Calculated properties

Crystal	Symmetry	System	experiment	Method	Remark	Result
B1 gallium mononitride	-	-3% biaxial strain in the (111) plane, other dimensions held	-	r2SCAN	-	E$_{strain}$ 36.70 meV atom⁻¹; mean in-plane stress (negative in compression) -22.41 GPa
GaAl$_4$N$_2$P$_3$	I$\bar{4}$m2	-	-	r2SCAN	-	lattice constant a 3.579 Å; c-axis lattice parameter 24.60 Å; ρ$_{calc}$ 3.147 g/cm³; average nearest-neighbor distance ⟨d$_{NN}$⟩ 2.121 Å
Hf$_4$W	I4/m	-	-	PBEsol	without LO-TO splitting	highest-frequency Γ mode without LO–TO splitting 157 1/cm
Al3GaO4	P1	-	-	PBEsol	-	bulk modulus B 97 GPa
3R-silver gallate	-	-	highest zone-centre phonon 674 cm⁻¹ (3-layer polytype, powder, Raman)	HSE06	without LO-TO splitting	highest-frequency Γ mode without LO–TO splitting 675 1/cm
Mg$_2$HgZnTe$_4$	P$\bar{4}$m2	-	-	r2SCAN	-	direction-averaged hole mass m$_h$ (harmonic mean) 0.304 m0
LuAuTe2	R-3m	-	-	HSE06	-	theoretical minimum direct band gap 2.238 eV
La$_2$Ru$_3$Fe	R$\bar{3}$m	-	-	r2SCAN	doubtful	lowest optical phonon frequency at Γ (imaginary shown as negative) 95.17 1/cm
Sc$_2$SbSe	R$\bar{3}$m	-	-	SOGGA	-	formation energy from the elements -1.3 eV per atom
Ti$_2$VC$_2$N	C2/m	-	-	PBEsol	doubtful: it relaxed to a cell whose proportions differ from the given one's by over 8%	DOS near E$_F$ (about ±0.4 eV) 0.402 states/eV per atom; maximum phonon frequency at Γ (simulation cell) 721.9 1/cm; energy relative to the composition-weighted average of Ti$_3$C$_2$N and V$_3$C$_2$N in their Immm forms 9.235 meV atom⁻¹
Ti4WGa3	P4/mmm	-	-	PBEsol	-	volume 15 A^3/atom
trigonal InAlWO6	P-31c	(0001)-plane biaxial strain: +1%	-	LC-ωPBE	doubtful: the run may have ended in a false, metastable or unconverged electronic or spin state	theoretical band gap 9.9 eV
CdHg$_5$Se$_2$Te$_4$	Cm	at 2 GPa	-	Stillinger-Weber (force field)	-	volume 30 A^3/atom
discandium carbide (Sc$_2$C)	P$\bar{3}$m1	-	-	WC	-	DOS near E$_F$ (about ±0.2 eV) 0.913 states/eV per atom; average electron speed at the Fermi level 2.116 10⁵ m/s
AuSn$_2$Sb	R$\bar{3}$m	+3% biaxial strain in the (0001) plane	-	HSE06	-	theoretical band gap 0.0 eV
Al3PAs2	I-4m2	+1% biaxial strain in the (001) plane	-	r2SCAN	-	E$_{strain}$ 1.706 meV atom⁻¹; mean in-plane stress (negative in compression) 1.232 GPa
K$_2$InBiCl$_6$	R3	+3.38% shear strain between [11-20] and [0001]	-	HSE06	-	theoretical band gap 3.1 eV
Zr$_3$AgAl$_3$Si$_2$	P$\bar{6}$2m	-	-	optB86b-vdW	-	formation energy from the elements -0.5 eV per atom
Hg$_4$STe$_3$	R3m	-	-	Stillinger-Weber (force field)	-	VRH shear modulus G 15.88 GPa; Hill-averaged Young's modulus 42.87 GPa; C$_{11}$ 71.09 GPa; C$_{12}$ 37.57 GPa; C$_{13}$ 34.11 GPa; C$_{33}$ 73.28 GPa
InZrTe	P4/nmm	-	-	PBEsol	-	volume 28 A^3/atom
ScMnCuPt	F$\bar{4}$3m	-	-	HISS	-	theoretical band gap 0.0 eV
Hf$_2$InN	P6$_3$/mmc	+1% biaxial strain in the (11-20) plane	-	r2SCAN	-	out-of-plane strain normal to (11$\bar{2}$0) -0.591 %
Al$_5$P$_4$Sb	I$\bar{4}$	-	-	HSE06	-	volume 22 A^3/atom
ZrTe2	R-3m	-1.2% uniaxial strain along [11-20]	-	vdW-DF3-opt2	-	DOS near E$_F$ (about ±0.2 eV) 0.322 states/eV per atom; average electron speed at the Fermi level 5.279 10⁵ m/s; E$_{strain}$ 0.781 meV atom⁻¹; σ (uniaxial, tension positive) -0.738 GPa
BeAg2I3Br	Cm	-	-	PBEsol	-	volume 32 A^3/atom
MoRhNi	P63/mmc	-	-	HSE06	-	DOS near E$_F$ (about ±0.2 eV) 0.532 states/eV per atom; spin polarization near the Fermi level 20.76 %; maximum spin magnetic moment on a single atom 0.666 Bohr magnetons
YNaSSe	Cmm2	on the lattice of YAgSSe	-	MACE-MPA-0 (machine-learned potential)	-	lowest optical phonon frequency at Γ (imaginary shown as negative) -75.30 1/cm
BaSrAs$_2$	P$\bar{6}$m2	-	-	PET-OMAD-S (machine-learned potential)	-	C$_{44}$ 23.20 GPa; ν (Hill average) 0.267; v$_L$ (polycrystal) 3.597 km s⁻¹; shear sound speed (polycrystalline) 2.027 km s⁻¹; elastic-constant Debye temperature T$_D$ 210.3 K
Ta$_2$Pb	I4/mmm	-1.2% biaxial strain in the (110) plane	-	LDA	-	DOS near E$_F$ (about ±0.2 eV) 0.410 states/eV per atom; average electron speed at the Fermi level 5.324 10⁵ m/s; E$_{strain}$ 6.015 meV atom⁻¹; mean in-plane stress (negative in compression) -4.209 GPa
AsSb$_3$Se$_3$Te$_3$	Pm	-	-	BEEF-vdW	-	direction-averaged hole mass m$_h$ (harmonic mean) 0.365 m0
H$_4$SnNBr$_3$	R3	-	-	MACE-MPA-0 (machine-learned potential)	-	lowest optical phonon frequency at Γ (imaginary shown as negative) 41.31 1/cm
MgHf2C	P63/mmc	-	-	r2SCAN-L	-	theoretical band gap 0.0 eV